Q: What does HSE06 give for TiTaIr$_{2}$ (Pm)?
A: The volume is 15.7 A^3/atom.

Q: What does MACE-MPA-0 (machine-learned potential) give for LaPdGe2Si (I4mm)?
A: The volume is 20.0 A^3/atom.

Q: What does GFN1-xTB (tight binding) give for In2AlGa3P6 (P1)?
A: The volume is 23.2 A^3/atom.

Task: estimate the r2SCAN result for Th$_{2}$NAsO (P3m1) (biaxial ε$_{∥}$ = +1%, (0001) plane).
Answer: volume 20.2 A^3/atom

Q: What does r2SCAN-L give for ZrTi$_{3}$O$_{2}$S$_{2}$ (P3m1)?
A: The volume is 13.1 A^3/atom.

Q: What does PBEsol give for GaAl$_{2}$BSb$_{4}$ (R3m)?
A: The volume is 26.1 A^3/atom.

Q: What does PET-MAD-S 1.6 (machine-learned potential) give for Y$_{6}$WO$_{12}$ (R$\bar{3}$)?
A: The volume is 13.5 A^3/atom.
When Y6WO12 (R-3) is measured, the volume is 13.48 Å³/atom (diffraction).

Task: estimate the HSE06 result for RuPSe (P21/c) (+2.25% biaxial strain in the (001) plane).
Answer: volume 16.6 A^3/atom

Q: What does GAM give for In$_{2}$AlGaSe$_{4}$ (C2) (remark: doubtful: it relaxed to a cell whose proportions differ from the given one's by over 8%)?
A: The volume is 32.9 A^3/atom.

Task: estimate the LDA result for stannite Cu$_{2}$CdGeTe$_{4}$.
Answer: volume 27.8 A^3/atom

Q: What does AM05 give for ordered Mg$_{0.5}$Hg$_{0.5}$Se (Pmn2$_{1}$)?
A: The volume is 26.2 A^3/atom.

Q: What does MACE-MPA-0 (machine-learned potential) give for half-Heusler NbIrSn (biaxial ε$_{∥}$ = -1.6%, (001) plane)?
A: The volume is 20.2 A^3/atom.

Task: estimate the SCAN+rVV10 result for La$_{3}$AlO (P4/mmm).
Answer: volume 24.6 A^3/atom

Q: What does r2SCAN give for Ge$_{2}$C (Imm2)?
A: The volume is 15.0 A^3/atom.

Task: estimate the HSE06 result for AgMnO2 (C2/m) (-1% biaxial strain in the (100) plane) (remark: not the ground state).
Answer: volume 12.6 A^3/atom

Q: What does r2SCAN give for Sc$_{2}$Cd (Cmcm)?
A: The volume is 22.8 A^3/atom.

Q: What does r2SCAN give for ordered Cs$_{0.5}$Rb$_{0.5}$S (Imm2)?
A: The volume is 40.5 A^3/atom.

Task: estimate the r2SCAN+D3(BJ) result for RbKMgH$_{4}$ (I4mm) (under an applied pressure of 5 GPa).
Answer: volume 13.8 A^3/atom

Task: estimate the r2SCAN+rVV10 result for In$_{4}$GaAs$_{3}$Sb$_{2}$ (R3m) (biaxial ε$_{∥}$ = +1%, (11$\bar{2}$0) plane).
Answer: volume 29.9 A^3/atom

Task: estimate the PET-OMat-S (machine-learned potential) result for Sn2PbTe3 (P6322).
Answer: volume 34.4 A^3/atom

Q: What does HISS give for V2O (P-3m1)?
A: The volume is 10.1 A^3/atom.

Q: What does PBEsol give for MoSiGe (P3$_{2}$12)?
A: The volume is 14.0 A^3/atom.

Task: estimate the PBEsol result for Au3Zn (P63/mmc).
Answer: volume 16.2 A^3/atom
Experiment gives Au3Zn (Cmce) a volume of 16.26 Å³/atom (diffraction).

Task: estimate the PET-OMAD-S (machine-learned potential) result for AgCd$_{2}$AlTe$_{4}$ (I$\bar{4}$2m) (biaxial ε$_{∥}$ = -1.5%, (001) plane).
Answer: volume 31.7 A^3/atom

Q: What does r2SCAN give for BaCaMgTe3 (Cmcm) (-3% biaxial strain in the (100) plane)?
A: The volume is 33.5 A^3/atom.

Task: estimate the HSE06 result for Cd$_{2}$GeSiBi$_{4}$ (I$\bar{4}$).
Answer: volume 34.1 A^3/atom

Q: What does PBEsol give for Zn2SnS4 (I-4)?
A: The volume is 21.7 A^3/atom.

Q: What does PET-OMat-S (machine-learned potential) give for WSnO$_{4}$ (Pnna) (biaxial ε$_{∥}$ = +0.5%, (001) plane)?
A: The volume is 14.4 A^3/atom.
Experimentally, unstrained WSnO4 (Pnna) has a volume of 13.65 Å³/atom (diffraction).

Task: estimate the HSE06 result for WRu (Cmmm).
Answer: volume 14.6 A^3/atom

Task: estimate the PBE0+SOC result for Mg$_{2}$PbSe$_{2}$S (C2/m).
Answer: volume 22.3 A^3/atom

Task: estimate the r2SCAN result for Pt$_{2}$AuCu (P4mm).
Answer: volume 14.9 A^3/atom

Q: What does PBEsol give for SrCa$_{2}$O$_{3}$ (P$\bar{3}$m1) (under an applied pressure of 4 GPa)?
A: The volume is 14.2 A^3/atom.